According to revPBE+D3, B3 BeTe has an incompressibility of 64 GPa. Measurements on BeTe (F-43m) find a bulk modulus of 66.8 GPa (zinc blende (B3), powder, 300 K).
At the PBE, Reuss's bound, as under hydrostatic pressure level, tetragonal CsPb₂Br₅ shows an incompressibility of 10 GPa. Experiment gives it a bulk modulus of 11.5 GPa (tetragonal layered, high-pressure diffraction).
According to r2SCAN+D4, Bi2Ge3O9 in P63/m has an incompressibility of 55 GPa.
According to DFT (LDA), B₆O in R3̄m has an incompressibility of 244 GPa. Measurements on it find a bulk modulus of 228 GPa.